Calculated properties

Calculations on Ti2Ta2CoAl7 [Imm2] with SevenNet-l3i5 (machine-learned potential) yield a volume of 15.4 Å³/atom.
With r2SCAN, we obtain for YSiGe [#187] (P-6m2 order with 33% unlike pairs) a volume of 20.4 Å³/atom.
With PBEsol, we obtain for Al4Pt2V [#166] (+3% uniaxial strain along [1-100]) (remark: not the ground state) a volume of 15.5 Å³/atom.
Calculations on HoOF [R-3m] with HSE06 yield a volume of 13.2 Å³/atom.
Calculations on C6H18SSi2 [#15] with PET-MAD-S 1.6+D3(BJ) (machine-learned potential) yield a volume of 9.7 Å³/atom. Experimentally, C6H18SSi2 (C2/c) has a volume of 10.43 Å³/atom (100 K, diffraction).
With PET-OMAD-S (machine-learned potential), we obtain for C54 TiGe2 (+0.5% biaxial strain in the (010) plane) a volume of 15.6 Å³/atom. In experiments on unstrained TiGe2 (Fddd), the volume is 15.97 Å³/atom (diffraction).
With r2SCAN, we obtain for Te [#221] (at 6 GPa) a volume of 29.6 Å³/atom. Experimentally, Te (P3121) at ambient pressure has a volume of 33.99 Å³/atom (diffraction).
With PBEsol, we obtain for Al2CoIr2VTi2 [#115] (P-4m2 order with 100% unlike pairs) a volume of 13.7 Å³/atom.
With r2SCAN, we obtain for AlCuRu [#74] (-0.5% uniaxial strain along [001]) a volume of 12.9 Å³/atom.
With rSCAN, we obtain for RhEuGe3 [#107] a volume of 19.5 Å³/atom.
With HSE06, we obtain for Ir5CoSi3 [#119] (remark: doubtful) a volume of 14.5 Å³/atom.
Calculations on AgW6Se8 [#148] with PET-OMat-S (machine-learned potential) yield a volume of 21.1 Å³/atom.
Calculations on Sn6S2PoTe3 [#12] (+2.25% uniaxial strain along [010]) with SOGGA yield a volume of 28.4 Å³/atom.
Calculations on Co6Mo7 [#166] (+3% uniaxial strain along [1-100]) with EAM (force field) yield a volume of 14.3 Å³/atom.
With rVV10, we obtain for C16H8F6O6S2 [#2] a volume of 11.1 Å³/atom. Experiment gives it a volume of 11.34 Å³/atom (100 K, diffraction).
Calculations on VSrSbO6 [#2] (P-1 order with 67% unlike pairs) with PBEsol yield a volume of 13.9 Å³/atom.
With r2SCAN+D3(BJ), we obtain for Sb4Te3 [#166] (+1.2% uniaxial strain along [0001]) a volume of 32.3 Å³/atom. Experiment gives unstrained Sb4Te3 (R-3m) a volume of 31.50 Å³/atom (293 K, diffraction).
Calculations on MoAs2 [#36] (at 3 GPa) with PBEsol yield a volume of 16.4 Å³/atom. Experiment gives MoAs2 (C2) at ambient pressure a volume of 16.77 Å³/atom (diffraction).
Calculations on Ni6FeMn [#123] (at 8 GPa) with PBEsol yield a volume of 10.3 Å³/atom.
With PET-OMat-S (machine-learned potential), we obtain for Mg2Hg5S5Se2 [Cm] a volume of 26.8 Å³/atom.
With PET-MAD-S 1.6 (machine-learned potential), we obtain for NaAu3ZrTe4 [P-42m] (-2.4% biaxial strain in the (100) plane) a volume of 30.2 Å³/atom.
With r2SCAN, we obtain for Rh2MnZr [#123] a volume of 15.8 Å³/atom.
With LDA, we obtain for Co3Ti [#225] a volume of 11.1 Å³/atom. As measured, Co3Ti (Pm-3m) has a volume of 11.38 Å³/atom (diffraction).
With HSE06, we obtain for AgAlMo8Nb4Ti2 [#12] (+1.6% uniaxial strain along [100]) a volume of 16.1 Å³/atom.